DFT results

Compound, Symmetry, Case, Method, Remark, Result, measured
PbCdSe2, "R-3m, rhombohedral", under 1 GPa, optB88-vdW, -, calculated smallest valence-to-conduction band gap at the same k-point 0.834 eV, -
β-tin nitride, -, -, PET-MAD-S 1.6 (machine-learned potential), -, lowest optical-branch frequency at the BZ center (negative for an imaginary mode) 42.55 cm-1, -
zinc oxide (ZnO), -, atomically thin sheet, DFT-PBE, -, electron affinity 3.64 eV, -
rutile (titanium dioxide), -, +1.8% shear deformation between [110] and [001], vdW-DF, -, harmonic average of the effective mass of holes over crystal directions 3.129 m0; E_strain 1.239 meV atom⁻¹; shear stress component 2.025 GPa, "unstrained TiO2 (anatase, I41/amd): hole mass 0.8 m_e"
molybdenum diphosphide (MoP2), "C2/m, monoclinic", +2% uniaxial strain parallel to [010], DFT-PBEsol, -, "N(E) within ~0.2 eV of EF 0.257 states/eV per atom; E_strain 5.047 meV atom⁻¹; σ (uniaxial, tension positive) 5.510 GPa", -
Fe3NiB4, Imm2, -1.2% biaxial strain in the (010) plane, DFT-PBEsol, -, total magnetic moment per atom 0.41 Bohr magnetons per atom, -
KLaZr2O6, "P4/mmm, tetragonal", -, MACE-MPA-0 (machine-learned potential), without LO-TO splitting, highest optical phonon frequency at Γ 761 cm-1, -
MgMnO2, "P4/mmm, tetragonal", -, DFT (LDA), not the ground state; doubtful: it includes the strain energy of another functional's geometry, E_form -1.99 eV atom⁻¹, -
hcp Ir, P63/mmc, -2% biaxial strain in the (0001) plane, LAK, doubtful, average Fermi velocity 5.716 10⁵ m/s, -
platinum disulfide (PtS2), "P-3m1, trigonal", +1% uniaxial strain parallel to [1-100], GFN1-xTB (tight binding), doubtful: so small a gap may close between the k-points, calculated energy band gap 0.06 eV, unstrained PtS2 (P-3m1): band gap 0.95 eV (layer-type structure)
CoPt3Ni4Si8, "Cm, monoclinic", -1% uniaxial strain parallel to [001], DFT-PBEsol, -, V/N 12.9 Å^3/atom, -
NaV2O5, "Cmcm, orthorhombic", -, r2SCAN+rVV10, -, largest atomic spin magnetic moment 0.582 μB, -
W3Mo5, "C2/m, monoclinic", -, PET-OMAD-S (machine-learned potential), -, bulk modulus 273 GPa, -
VMnO3, "R32, rhombohedral", -, DFT-PBEsol, -, E_form -1.92 eV atom⁻¹, -
Ta2O5, Pbam, +2.25% shear strain between [010] and [100], HSE06@PBE, -, calculated smallest valence-to-conduction band gap at the same k-point 4.814 eV, "unstrained Ta2O5 (Amm2): band gap 4.0 eV (powder, diffuse reflectance)"
monoclinic zinc tungstate, -, -1% biaxial strain parallel to (100), PET-OMat-S+D3(BJ) (machine-learned potential), -, E_strain 1.649 meV atom⁻¹; mean in-plane stress σ∥ (positive = tensile) -2.368 GPa, -
EuMnCoAs2, I-4m2, +2.4% uniaxial strain along [110], DFT-PBEsol, -, "largest atomic spin magnetic moment 6.663 μB; E_strain 5.036 meV atom⁻¹; σ (uniaxial, tension positive) 4.178 GPa", -
Li2LaGa, "Fm-3m, cubic", -, DFT-r2SCAN, -, average Fermi velocity 3.694 10⁵ m/s, -
YbPd2Pb2, "I4/mmm, tetragonal", under 3 GPa, DFT-PBEsol, -, V/N 23.3 Å^3/atom, -
CaSnF4, "R-3m, rhombohedral", -, SevenNet-l3i5 (machine-learned potential), -, E_form -3.10 eV atom⁻¹, -
zirconium disulfide (ZrS2), -, atomically thin sheet, r2SCAN+SOC, -, ionization energy 6.77 eV, -
Zn5S3Se2, "R3m, rhombohedral", -, DFT (LDA), -, E_form -0.83 eV atom⁻¹, -
AgTe3, "Im-3m, cubic", +0.75% uniaxial strain parallel to [111], MACE-MPA-0 (machine-learned potential), -, "E_strain 0.161 meV atom⁻¹; σ (uniaxial, tension positive) 0.238 GPa", -
PbSiGe2, "R3m, rhombohedral", +2.4% uniaxial strain parallel to [0001], DFT-PBE, -, cell parameter a 4.205 Å; unit cell dimension c 21.62 Å; ρ 5.725 g/cm3; mean NN distance 2.531 Å; min. Ge–1NN distance 2.440 Å; longest Ge–X distance (X = first-shell neighbor) 2.827 Å, -